{"compound": "orthorhombic BaCaSiO4", "space_group": "P212121", "method": "r²SCAN", "volume per atom [Å³/atom]": 13.9, "experiment": "BaCaSiO4 (P63mc): volume = 13.17 Å³/atom (diffraction)"}
{"compound": "hexagonal ScSb (scandium monoantimonide)", "space_group": "P63/mmc", "method": "r²SCAN+rVV10", "volume per atom [Å³/atom]": 25.7, "experiment": "ScSb (Fm-3m): volume = 25.05 Å³/atom (diffraction)"}
{"compound": "monoclinic InGa2AlO6", "space_group": "C2/m", "method": "GGA-PBEsol", "volume per atom [Å³/atom]": 11.1}
{"compound": "cubic Rb3TeF", "space_group": "Pm-3m", "method": "r²SCAN+rVV10", "volume per atom [Å³/atom]": 32.7}
{"compound": "orthorhombic CuMnCrO4", "space_group": "Imma", "method": "r²SCAN+U", "volume per atom [Å³/atom]": 10.3}
{"compound": "orthorhombic Zr8C4N4H", "space_group": "Imm2", "system": "spin polarisation off", "method": "r²SCAN", "volume per atom [Å³/atom]": 12.0}
{"compound": "rhombohedral Ti5CN3", "space_group": "R-3m", "method": "r²SCAN", "volume per atom [Å³/atom]": 10.6}
{"compound": "SbSiSe", "space_group": "Pnna", "method": "r²SCAN+rVV10", "volume per atom [Å³/atom]": 28.7}
{"compound": "rhombohedral Tl4ScIn3Se8", "space_group": "R-3m", "method": "r²SCAN+rVV10", "volume per atom [Å³/atom]": 26.5}
{"compound": "tetragonal Cu17AlP9", "space_group": "I-4m2", "method": "r²SCAN", "volume per atom [Å³/atom]": 13.8}
{"compound": "orthorhombic Sr2TaN3", "space_group": "Cmc21", "method": "r²SCAN", "volume per atom [Å³/atom]": 18.8, "experiment": "Sr2TaN3 (C2/c): volume = 17.68 Å³/atom (diffraction)"}
{"compound": "CoNi3Pt2", "space_group": "P-1", "method": "r²SCAN", "volume per atom [Å³/atom]": 12.5}
{"compound": "trigonal CaI2 (calcium diiodide)", "space_group": "P-3m1", "method": "r²SCAN+rVV10", "volume per atom [Å³/atom]": 40.2}
{"compound": "trigonal HfAl2Ge2", "space_group": "P-3m1", "method": "r²SCAN", "volume per atom [Å³/atom]": 18.7}
{"compound": "trigonal BaAs2O6", "space_group": "P-31m", "method": "r²SCAN", "volume per atom [Å³/atom]": 13.6}
{"compound": "Sc12Hf11WN24", "space_group": "P-6m2", "method": "r²SCAN", "volume per atom [Å³/atom]": 11.3}
{"compound": "tetragonal Sr2TiVO6", "space_group": "I4/mmm", "method": "r²SCAN+U", "volume per atom [Å³/atom]": 11.7}
{"compound": "rhombohedral Rb15Ga(BF4)Br15", "space_group": "R3m", "method": "r²SCAN+rVV10", "volume per atom [Å³/atom]": 35.5}
{"compound": "La6NbO12", "space_group": "R-3", "method": "r²SCAN", "volume per atom [Å³/atom]": 16.1}
{"compound": "monoclinic Bi2Sc3SbO12", "space_group": "P2/c", "method": "r²SCAN+rVV10", "volume per atom [Å³/atom]": 12.2}
{"compound": "monoclinic Mg2Zn7Sn2TeO16", "space_group": "C2", "method": "HSE", "volume per atom [Å³/atom]": 11.4}
{"compound": "monoclinic Ag4Hg4V3O12(AsO4)", "space_group": "C2", "method": "r²SCAN", "volume per atom [Å³/atom]": 14.5}
{"compound": "LiZnSnSbO6", "space_group": "R3", "method": "r²SCAN+rVV10", "volume per atom [Å³/atom]": 10.7}
{"compound": "rhombohedral Tl3HgRu4O14", "space_group": "R-3m", "method": "r²SCAN", "volume per atom [Å³/atom]": 12.2}
{"compound": "monoclinic Li17MnTiTa17O36", "space_group": "Cm", "method": "HSEsol", "volume per atom [Å³/atom]": 9.3}
{"compound": "Ca6Ga2As2Se5", "space_group": "R3m", "method": "r²SCAN+rVV10", "volume per atom [Å³/atom]": 24.8}
{"compound": "tetragonal CsBaBiTeO6", "space_group": "P4/nmm", "method": "r²SCAN", "volume per atom [Å³/atom]": 16.2}
{"compound": "monoclinic Li6Rh4Pt8Ge3Si3", "space_group": "C2/m", "method": "r²SCAN+rVV10", "volume per atom [Å³/atom]": 12.9}
{"compound": "monoclinic AgTeO3", "space_group": "P21/c", "method": "r²SCAN", "volume per atom [Å³/atom]": 15.1}
{"compound": "trigonal ZnB4N4", "space_group": "P31m", "method": "r²SCAN", "volume per atom [Å³/atom]": 12.4}
{"compound": "cubic Ag3VTe4", "space_group": "P-43m", "method": "r²SCAN+rVV10", "volume per atom [Å³/atom]": 31.6}
{"compound": "tetragonal Sr2NiPdB2N2", "space_group": "P-4m2", "method": "GGA-PBEsol", "volume per atom [Å³/atom]": 13.6}